Calculated properties

Within DFT (PBEsol), PdInBi [P63mc] is found to have a volume per atom of 24 Å3/atom.
Rh$_6$AlHf$_2$Sc$_3$ [#71] was studied in MACE-MPA-0 (machine-learned potential), where its volume per atom equals 16 Å3/atom.
Within HISS+SOC, LaLuNi6Cu4 [P6/mmm] is found to have a volume per atom of 14 Å3/atom.
AuLaSi [#119] was studied in vdW-DF2, where its volume per atom equals 26 Å3/atom.
PdTiZr [#129] was studied in EAM (force field) (remark: doubtful: it relaxed to a cell whose proportions differ from the given one's by over 8%), where its volume per atom equals 19 Å3/atom.
AlGaFe [#107] was studied in r2SCAN meta-GGA, where its volume per atom equals 12 Å3/atom.
Within vdW-DF3-opt2, TiIrRhPt [Pmmm] is found to have a volume per atom of 14 Å3/atom.
Within HSE06 hybrid DFT, Zn$_4$SeSPo$_2$ [#82] (under uniaxial strain of +2% in the [110] direction) is found to have a volume per atom of 26 Å3/atom.
L12 Pt$_3$Co (ε$_{biax}$ = +1.5% in the (001) plane) was studied in DFT (PBEsol), where its volume per atom equals 14 Å3/atom. As measured, unstrained Pt3Co (Pm-3m) has a volume of 14.06 Å³/atom (diffraction).
Within r2SCAN meta-GGA, AgAlTe2 [I-42d] (+0.8% biaxial strain in the (110) plane) is found to have a volume per atom of 31 Å3/atom. When unstrained AgAlTe2 (I-42d) is measured, the volume is 29.31 Å³/atom (diffraction).
Within r2SCAN meta-GGA, K2CaSnS4 [P2/m] is found to have a volume per atom of 25 Å3/atom.
Within r2SCAN meta-GGA, GaIn$_3$SeS$_3$ [#6] (ε$_{biax}$ = -1% in the (001) plane) is found to have a volume per atom of 24 Å3/atom.